DFT results

1. Ho2SbO2 in I4/mmm: mBEEF net magnetization 1.6 μB/atom
2. CoNi3 in R-3m, (10-10) surface, 5.6 Å film: r2SCAN net magnetization 1.1 μB/atom
3. (001)-oriented TiYF6 surface in Fm-3m, 12.4 Å thick: r2SCAN net magnetization 0.1 μB/atom
4. VSnS2Se2 in Pm, sheet, 2 layers: r2SCAN+D3(BJ) net magnetization 0.2 μB/atom
5. (101)-oriented MnHf2B2 surface in P4/mbm, 5.8 Å thick: PBEsol net magnetization 0.3 μB/atom
6. (10-10)-oriented PtMnF6 surface in R-3, 7.6 Å thick: r2SCAN+rVV10 (remark: not the ground state) net magnetization 0.5 μB/atom
7. Mn5B2Ga in I4/mcm: LDA net magnetization 1.0 μB/atom
8. Fe2CrV in F-43m: PBEsol net magnetization 0.7 μB/atom
9. (001)-oriented TiTa2O6 surface in P42/mnm, 8.9 Å thick: PBEsol net magnetization 0.0 μB/atom
10. (010)-oriented FeNbGe surface in Pnma, 9.5 Å thick: HSE06 net magnetization 0.9 μB/atom
11. Pt6Cr2B, slab model of the (111) surface, about 14 Å thick, orientation given in the ordered crystal's axes, with molybdenum in place of the outermost chromium: HSE06 net magnetization 0.7 μB/atom
12. iron(II,III) sulfide in C2/m: TM net magnetization 0.5 μB/atom [measured: Fe3S4 (Fd-3m): saturation moment per atom 0.5343 μB (powder, 5 K, magnetometry)]
13. CrTeSe4 in P2/m: rev-vdW-DF2 net magnetization 0.4 μB/atom
14. (010)-oriented Al3Ag3Co2 surface in Cm, 5.7 Å thick: PBEsol net magnetization 0.1 μB/atom
15. PdPt4Fe, slab model of the (101) surface, ≈11 Å thick, Pt → Au substitution at the outermost Pt sites: HSE06 net magnetization 0.8 μB/atom
16. Fe4Pd3Ni in C2/m: HSE06 net magnetization 1.8 μB/atom
17. CoIrHfSc in F-43m: BEEF-vdW net magnetization 0.2 μB/atom
18. CdI2-type cobalt(II) bromide, free-standing 2D crystal, 1 ML: HSE06 net magnetization 1.0 μB/atom
19. (10-10)-oriented Sn2MnY6 surface in P-62m, 20.9 Å thick: PBEsol net magnetization 0.0 μB/atom
20. (11-20)-oriented Ni3PtCo surface in R3m, 3.9 Å thick: PBEsol net magnetization 0.9 μB/atom
21. (11-20)-oriented HgMnSe2 surface in R-3m, 10.0 Å thick: HSE06 net magnetization 0.8 μB/atom
22. Cu6Au5Mn in Immm: r2SCAN net magnetization 0.4 μB/atom
23. (001)-oriented TiCsTe2 surface in C2/c, 11.8 Å thick: PBEsol net magnetization 0.2 μB/atom
24. (110)-oriented Co3Si surface in Cmcm, 14.2 Å thick: HSE06 (remark: doubtful: the cells may be in different spin or electronic states, so their differences needn't come from the stated change) net magnetization 1.2 μB/atom
25. (100)-oriented Ni4Pd3Pt surface in I4/mmm, 3.8 Å thick: r2SCAN+rVV10 net magnetization 0.7 μB/atom
26. MnCuRbTe2 in F222: HLE17 net magnetization 1.0 μB/atom
27. (11-20)-oriented Cu3Ni2Ru2 surface in R3m, 6.4 Å thick: AM05 (remark: doubtful: the smearing may have much effect on the result) net magnetization 0.1 μB/atom
28. (11-20)-oriented Cu2UP2 surface in P-3m1, 7.7 Å thick: HSE06 net magnetization 0.4 μB/atom
29. (100)-oriented Pt3Co surface in I4/mmm, 3.8 Å thick: HSE06 net magnetization 0.8 μB/atom
30. (10-10)-oriented CoFe2 surface in P-3m1, 3.4 Å thick: PBEsol net magnetization 2.4 μB/atom
31. (100)-oriented IrFe5 surface in Cmmm, 8.1 Å thick: LDA net magnetization 2.2 μB/atom
32. (110)-oriented NiPt2Co surface in Pmm2, 6.5 Å thick: PBEsol net magnetization 0.9 μB/atom